Computed values

When conduction electrons in TiBa2O4 (P21/c) is calculated with r²SCAN + spin-orbit coupling, the Seebeck coefficient at 300 K (doping 1e+18 per cm³) is -522 μV/K, the Seebeck coefficient at 300 K (doping 1e+19 per cm³) is -328 μV/K, the Seebeck coefficient at 300 K (doping 1e+20 per cm³) is -165 μV/K and the Seebeck coefficient at 300 K (doping 1e+21 per cm³) is -80 μV/K. We ran r2SCAN on ZrHf2N (Cmmm) and found that its highest mode slope is 4.8 cm-1/GPa, its highest mode Gruneisen parameter is 1.10, its least Gruneisen parameter of modes from 50 cm-1 is 0.49 and its bulk modulus is 143 GPa. We ran r2SCAN on AlAuS2 (R-3m) and found that its mean phonon frequency (Au) is 74 cm-1, its mean phonon frequency (Al) is 292 cm-1 and its mean phonon frequency (S) is 301 cm-1. We ran r2SCAN on Zn3Pr (Pnma) and found that its resistivity at 300 K (a) is 91 μΩ cm, its resistivity at 300 K (b) is 100 μΩ cm and its resistivity at 300 K (c) is 83 μΩ cm. We ran r²SCAN + spin-orbit coupling on holes in AgBSe2 (I-42d) and found that its Seebeck coefficient at 900 K (doping 1e+18 per cm³) is 788 μV/K, its Seebeck coefficient at 900 K (doping 1e+19 per cm³) is 590 μV/K, its Seebeck coefficient at 900 K (doping 1e+20 per cm³) is 393 μV/K and its Seebeck coefficient at 900 K (doping 1e+21 per cm³) is 205 μV/K. As measured, Ag3SbS3 (R3c) has a formation enthalpy of -141 kJ/mol (at 298 K, by electromotive force measurements). When pyrargyrite (Ag3SbS3) (R3c) is calculated with r2SCAN, the energy of formation is -0.21 eV per atom. When CaPd5As2 (Immm) is calculated with r2SCAN, the electron phonon coupling lambda is 0.90, the three lowest branches share of lambda is 31 %, the superconducting temperature is 5.6 K, the superconducting temperature anisotropic is 6.4 K, the superconducting temperature by McMillan's formula is 5.9 K and the superconducting temperature by Allen and Dynes formula is 6.2 K. We ran r²SCAN + spin-orbit coupling on hole-type charge carriers in Cd5OS4 (I-4m2) (remark: The undoped crystal's own electrons and holes change the coefficient by 10 μV/K or more up to 10¹⁸ per cm³ at 900 K, and the second set's often at heavier doping and lower temperature too. Those values hang on the gap, and on giving electrons and holes the same relaxation time. r2SCAN usually makes a gap too narrow. HSE06 gives these bands a gap of 1.72 eV) and found that its highest power factor over relaxation time (300 K) is 12 ×10¹⁰ W/(m K² s), its highest power factor over relaxation time (600 K) is 25 ×10¹⁰ W/(m K² s) and its highest power factor over relaxation time (900 K) is 42 ×10¹⁰ W/(m K² s). When LuVO3 (Pnma) is calculated with r²SCAN+U, the specific heat at 300 K is 0.355 J/(g K). We ran r2SCAN on alpha-PbMgNa2 and found that its percent change of axes for 1 percent of volume (a) is 0.25 and its percent change of axes for 1 percent of volume (c) is 0.51. We ran r²SCAN + spin-orbit coupling on holes in delafossite AgAlO2 (R-3m) and found that its Seebeck coefficient at 900 K (doping 1e+18 per cm³) is 856 μV/K, its Seebeck coefficient at 900 K (doping 1e+19 per cm³) is 658 μV/K, its Seebeck coefficient at 900 K (doping 1e+20 per cm³) is 460 μV/K and its Seebeck coefficient at 900 K (doping 1e+21 per cm³) is 261 μV/K. We ran r2SCAN on W2SnO8 (P2/c) and found that its mean on site force constant (Sn) is 370 N/m, its mean on site force constant (W) is 811 N/m and its mean on site force constant (O) is 282 N/m. When Al2Zn2S5 (P21) is calculated with r2SCAN, the strongest Raman line is 182 cm-1, the strongest Raman line percent of area is 32, the strongest Raman line efficiency is 230 ×10⁻⁹ per cm per sr, the total Raman efficiency is 720 ×10⁻⁹ per cm per sr and the mean electronic permittivity is 4.84. When BaSr2Fe2O6 (I4/mmm) (at 300 K) is calculated with r²SCAN+U, the frequency below which heat is carried in 100 nm grains (50%) is 84 cm-1 and the frequency below which heat is carried in 100 nm grains (90%) is 349 cm-1. We ran PBEsol on HSE06 bands + spin-orbit coupling on conduction electrons in ordered In0.25Al0.75P (P-43m) and found that its drift mobility at 300 K is 280 cm²/(V s), its weighted mobility at 300 K is 220 cm²/(V s), its diffusion coefficient at 300 K is 7.2 cm²/s, its momentum relaxation time at 300 K is 71 fs, its acoustic branches share of resistance to nearest 5 percent is 15 and its conductivity mass at 300 K is 0.44 m_e. We ran r²SCAN+rVV10 and r²SCAN on MgCdSe2 (Cm) and found that its strongest Raman line is 55 cm-1, its strongest Raman line percent of area is 46, its strongest Raman line efficiency is 210 ×10⁻⁹ per cm per sr, its total Raman efficiency is 450 ×10⁻⁹ per cm per sr and its mean electronic permittivity is 5.17. We ran r²SCAN + spin-orbit coupling on conduction electrons in Rb2PtC4N4 (Imma) and found that its highest power factor over relaxation time (300 K) is 8.0 ×10¹⁰ W/(m K² s), its highest power factor over relaxation time (600 K) is 19 ×10¹⁰ W/(m K² s) and its highest power factor over relaxation time (900 K) is 26 ×10¹⁰ W/(m K² s). We ran r2SCAN on SnZn2O4 (Cmmm) and found that its calculated band gap is 1.33 eV. When Gd2Zn(SO4)2(TeO3)2 (P-1) is calculated with r2SCAN, the energy of formation is -2.05 eV per atom. We ran r²SCAN+rVV10 on LiUO2(PO4)·4H2O (P4/n) and found that its energy above hull is 0.0 meV/atom, its cohesive energy is 4.64 eV/atom, its density is 3.47 g/cm³ and its formation energy with spin-orbit coupling is -1.863 eV/atom. When Cu3NaTe2 (R-3m) is calculated with HSE06 + spin-orbit coupling, the undoped Seebeck coefficient (600 K) is -367 μV/K and the undoped Seebeck coefficient (900 K) is -296 μV/K. When CuNa2F4 (P21/c) is calculated with r2SCAN, the rms displacement along one axis at 0 K (Na) is 0.065 Å, the rms displacement along one axis at 0 K (Cu) is 0.044 Å and the rms displacement along one axis at 0 K (F) is 0.064 Å. When Sc2TlF7 (Cmmm) is calculated with r2SCAN (remark: without LO-TO splitting), the top optical phonon is 526 cm⁻¹. We ran r²SCAN+rVV10 on BaSrMgSb2 (Cmc21) and found that its rms displacement along one axis at 298 K (Ba) is 0.130 Å, its rms displacement along one axis at 298 K (Sr) is 0.111 Å, its rms displacement along one axis at 298 K (Mg) is 0.116 Å and its rms displacement along one axis at 298 K (Sb) is 0.108 Å. We ran r²SCAN and r²SCAN+rVV10 on La2CaSe4 (I-42d) (remark: signs depend on the cell's orientation) and found that its ions' part of the Pockels coefficient (r41) is -0.29 pm/V and its ions' part of the Pockels coefficient (r63) is -0.26 pm/V. We ran r2SCAN on Ti6O (P-31c) and found that its percent change of axes for 1 percent of volume (a) is 0.34 and its percent change of axes for 1 percent of volume (c) is 0.31. When holes in Sr4Al6O12Te (I-43m) is calculated with r²SCAN + spin-orbit coupling (remark: The holes are so heavy that they may hop rather than move in bands, which the calculation assumes), the Seebeck coefficient at 300 K (doping 1e+18 per cm³) is 762 μV/K, the Seebeck coefficient at 300 K (doping 1e+19 per cm³) is 564 μV/K, the Seebeck coefficient at 300 K (doping 1e+20 per cm³) is 365 μV/K and the Seebeck coefficient at 300 K (doping 1e+21 per cm³) is 161 μV/K. When SnZrSe4 (Imm2) is calculated with r²SCAN+rVV10 and r²SCAN, the strongest Raman line is 292 cm-1, the strongest Raman line percent of area is 39, the strongest Raman line efficiency is 22000 ×10⁻⁹ per cm per sr, the total Raman efficiency is 58000 ×10⁻⁹ per cm per sr and the mean electronic permittivity is 9.74. We ran r2SCAN on Zn3BeS4 (R3m) and found that its rms displacement along one axis at 298 K (Zn) is 0.099 Å, its rms displacement along one axis at 298 K (Be) is 0.101 Å and its rms displacement along one axis at 298 K (S) is 0.086 Å. We ran r2SCAN on PtRhSb2 (P-3m1) and found that its highest phonon energy is 28 meV. We ran r²SCAN + spin-orbit coupling on Ge3Te2Se (P-3m1) (remark: The undoped crystal's own electrons and holes change the coefficient by 10 μV/K or more up to 10¹⁸ per cm³ at 300 K, up to 10¹⁹ at 600 K and up to 10²⁰ at 900 K, and the second set's often at heavier doping and lower temperature too. Those values hang on the gap, and on giving electrons and holes the same relaxation time. r2SCAN usually makes a gap too narrow. HSE06 gives these bands a gap of 0.29 eV) and found that its undoped conductivity over relaxation time (300 K) is 0.58 ×10¹⁸ per Ω m s, its undoped conductivity over relaxation time (600 K) is 3.6 ×10¹⁸ per Ω m s and its undoped conductivity over relaxation time (900 K) is 10 ×10¹⁸ per Ω m s. We ran r²SCAN+U+rVV10 on alpha-VTeO4 (P21/c) (at 300 K) and found that its lattice thermal conductivity (a) is 3.5 W/(m K), its lattice thermal conductivity (b) is 4.0 W/(m K) and its lattice thermal conductivity (c) is 9.2 W/(m K).